With PBEsol, we obtain for orthorhombic SnSrO₃ [Pnma, No. 62] (sheared by +1.8% between the [001] and [010] axes) a calculated energy band gap of 2.01 eV. Experiment gives unstrained SnSrO3 (perovskite, Pnma) an optical gap of 4.06 eV.
With PBEsol, we obtain for MgSn2Sb2 [R-3m] an average volume per atom of 27.7 Å³/atom.
Calculations on Ni4PdAl3 [P4/mmm] with r2SCAN yield a density ρ of 7.327 g/cm³, a mean nearest-neighbour (NN) spacing of 2.475 Å, a cell parameter a of 3.841 Å, a unit-cell edge length c of 6.486 Å and a mean distance d_avg of the 12 nearest atoms from the Pd site of 2.635 Å.
With HSE06, we obtain for ordered Cs₂Rb₂Zn₀.₅Hg₀.₅Bi₂ [C2/m, No. 12] (at a pressure of 1 GPa) a calculated energy band gap of 0.97 eV.
Calculations on ilmenite-type MnGeO₃ with r2SCAN yield a maximum atom-resolved spin moment of 4.507 μ_B. When it is measured, the ordered moment is 4.6 μB (for Mn, 4.2 K, time-of-flight neutron powder diffraction).
Calculations on TiSi2-type Al₂Ru (under biaxial strain of +1% in the (001) plane) with PET-OMAD-S (machine-learned potential) yield a strain energy per atom of 2.717 meV per atom and an average in-plane stress (tensile positive) of 3.128 GPa.
With HSE12s, we obtain for ZrTiSSe3 [Pm] a calculated direct band gap of 0.832 eV.
With WC, we obtain for NbCrBa₂O₆ [Fm-3m, No. 225] (remark: not the ground state) an average volume per atom of 12.8 Å³/atom.
With PET-OMat-S (machine-learned potential), we obtain for NpP2 [P4/nmm] a bulk modulus B0 of 98 GPa.
With GW (G0W0 from r2SCAN), we obtain for C₈H₈OS₂ [P-1, No. 2] (under biaxial strain of +1.5% in the (001) plane) a calculated direct band gap of 4.125 eV.
Calculations on Pb2SnSiP4 [I-4] with HSE06 yield a density ρ of 5.734 g/cm³, a mean nearest-neighbour (NN) spacing of 2.450 Å, a cell parameter a of 6.821 Å, a unit-cell edge length c of 8.529 Å and a mean distance d_avg of the 4 nearest atoms from the Pb site of 2.953 Å.
With BEEF-vdW, we obtain for PbPd₅Sb [P4/mmm, No. 123] an electronic DOS in a window of about ±0.2 eV centered on the Fermi energy of 0.465 states/eV per atom.